Computed values

- BeCd3TeSe3 (space group R3m, No. 160): MACE-MPA-0+D3(BJ) (machine-learned potential) bulk modulus 51 GPa
- delafossite LaCuO2 (space group R-3m), +3% uniaxial strain along [11-20]: DFT (LDA) E_strain 5.934 meV per atom, applied uniaxial stress (σ > 0 for tension) 3.680 GPa
- InGaB2N4 (space group Amm2): DFT-PBEsol volume per atom 9 Å³ per atom
- AgC2N3 (space group Pnma, No. 62), +2% equibiaxial strain in (001): PET-OMat-S+D3(BJ) (machine-learned potential) volume per atom 15 Å³ per atom; vs measured: unstrained AgC2N3 (Pnma): volume = 14.53 Å³/atom (diffraction)